DFT results

crystal, symmetry, method, remark, atomic volume [Å³/atom], experimental value
ordered Zr₀.₅Ti₀.₅N, R3̄m, LDA, -, 10.4, -
AlSi₂TaO₈, I4̄m2, SevenNet-0 (machine-learned potential), -, 10.0, -
LaCo₂Ge₂, I4/mmm, revPBE, -, 17.8, -
Ti₂MoSi₆, C222, GGA-PBEsol, -, 13.6, -
Al₂NiAg, P2/m, EAM (force field), doubtful: it relaxed to a cell whose proportions differ from the given one's by over 8%, 15.5, -
RuPtPd₄Bi₆, R3̄, PET-OMat-S (machine-learned potential), -, 22.9, -
monoclinic GaAlO₃, -, GGA-PBE, -, 10.2, -
Ag2CdHgAs2S6, P1, GGA-PBEsol, -, 21.4, -
LiMg2Mn3O8, R3m, GGA-PBEsol, -, 9.8, -
BN, P6̄m2, LDA, -, 8.7, BN (F-43m): volume 5.91 Å³/atom (diffraction)
CaZnCu₄, P6̄m2, GGA-PBEsol, -, 15.0, -
LaYO₃, C2/m, SevenNet-0 (machine-learned potential), -, 15.3, -
WMo2, Cmmm, PET-OMAD-S (machine-learned potential), -, 15.5, -
Pd₄Ni₂Sn₃, Amm2, MACE-MPA-0 (machine-learned potential), -, 16.4, -
Ga₃AlP₂As₂, Pm, GGA-PBE, -, 22.2, -
Hg₂AlIn₃Se₈, C2, PW91, -, 29.3, -
B82-Zr₂Al, P6₃/mmc, EAM (force field), -, 21.9, -
hexagonal Gd2O3, P-3m1, MACE-MPA-0 (machine-learned potential), -, 14.4, Gd2O3 (Ia-3): volume 15.70 Å³/atom (diffraction)
Hf₃NbN₄, C2/m, r²SCAN, -, 11.4, -
ScB₂N₃, C2/m, PET-OMAD-S (machine-learned potential), -, 8.8, -
InGaZnO₄, R3m, LDA, -, 11.3, -
orthorhombic NiSi, Pnma, GGA-PBEsol, -, 11.8, volume 12.10 Å³/atom (diffraction)
cubic SrTiO₃, -, GGA-PBEsol, -, 11.8, volume 11.91 Å³/atom (diffraction)
PdCuSi₂Ge₂, R3m, r2SCAN+rVV10, -, 16.3, -